Computed values

crystal	symmetry	system	functional	remark	mean atomic volume [Å³ per atom]	expt.
tetragonal SrRuNiSi2 (strontium ruthenium nickel silicide)	I-4m2	-	PBEsol	-	17	-
tetragonal Ag2BaSiSe4	I-42m	-	PET-OMAD-S (machine-learned potential)	-	25	-
trigonal W4S3Se5	P3m1	(0001)-plane biaxial strain: -1.2%	GFN1-xTB (tight binding)	doubtful: it relaxed to a cell whose proportions differ from the given one's by over 8%	18	-
orthorhombic BeZnSe2 (beryllium zinc selenide)	Pna2_1	external pressure of 6 GPa	optB86b-vdW+U	-	18	-
alpha-silicon nitride	-	-	r²SCAN+SOC	-	10	volume 10.49 Å³/atom (diffraction)
rhombohedral Sc2Se3 (scandium(III) selenide)	R-3c	-	PET-OMAD-S (machine-learned potential)	-	24	-
tetragonal Ni-Cu compound Ni5Cu	P4/mmm	-	PBEsol	-	11	-
rhombohedral MgPb3SnS5 (magnesium lead tin sulfide)	R3m	-2.4% [0001] uniaxial strain	LDA	-	23	-